Computed values

When wurtzite ZnSe (space group P6₃mc) (+2.4% biaxial strain in the (10-10) plane) is calculated with PET-OMAD-S (machine-learned potential) (remark: without LO-TO splitting), the ω_max(Γ) is 202 1/cm. In experiments on unstrained ZnSe (zinc blende, F-43m), the highest zone-centre phonon is 205 cm⁻¹ (powder, 300 K, Raman scattering). When α-Ta₅Si₃ (+1% biaxial strain in the (110) plane) is calculated with DFT (PBEsol), the DOS within ~0.4 eV of EF is 0.371 states/eV per atom, the strain energy per atom is 3.981 meV atom⁻¹ and the ⟨σ∥⟩ (tension positive) is 4.182 GPa.